First-principles data

- BeZn4Te5 (space group I-4m2, tetragonal): PET-OMAD-S (machine-learned potential) volume per atom 26.8 Å³/atom
- Zn2PBr (space group P3m1): r2SCAN+D3(BJ) volume per atom 23.3 Å³/atom
- thortveitite-type cadmium diarsenate (space group C2/m, monoclinic), +0.75% equibiaxial strain in (001): DFT (LDA) volume per atom 13.5 Å³/atom [measured: unstrained Cd2As2O7 (C2/m): volume = 13.55 Å³/atom (293 K, diffraction)]
- TiFe (space group Pm-3m, cubic), +3.6% equibiaxial strain in (001): AM05 volume per atom 13.1 Å³/atom [measured: unstrained TiFe (Pm-3m): volume = 13.18 Å³/atom (diffraction)]
- BaCaSn2O6 (space group P4/mmm, tetragonal): DFT (LDA) volume per atom 13.3 Å³/atom
- InGa2Al5N8 (space group P-42m, tetragonal), -1% equibiaxial strain in (001): PET-OMat-S (machine-learned potential) volume per atom 11.4 Å³/atom
- Ge4S2SeTe (space group I-4m2), at 2 GPa: DFT (LDA) volume per atom 20.4 Å³/atom
- IrPt3Si4 (space group Pm, monoclinic): DFT-PBE volume per atom 15.1 Å³/atom
- cubic spinel zinc orthosilicate: DFT-PBEsol volume per atom 9.7 Å³/atom [measured: Zn2SiO4 (R-3): volume = 12.42 Å³/atom (diffraction)]
- Ag2Cu3NiSn2 (space group R3m, rhombohedral), 1.5 GPa: MACE-MPA-0 (machine-learned potential) volume per atom 15.8 Å³/atom
- 6H-barium metatitanate, [1-100] axis strained uniaxially by +2%: rigid-ion Morse (force field) volume per atom 13.4 Å³/atom [measured: unstrained BaTiO3 (P63/mmc): volume = 13.21 Å³/atom (296 K, diffraction)]
- YGaN2 (space group P3m1, trigonal): PET-OMAD-S (machine-learned potential) volume per atom 14.6 Å³/atom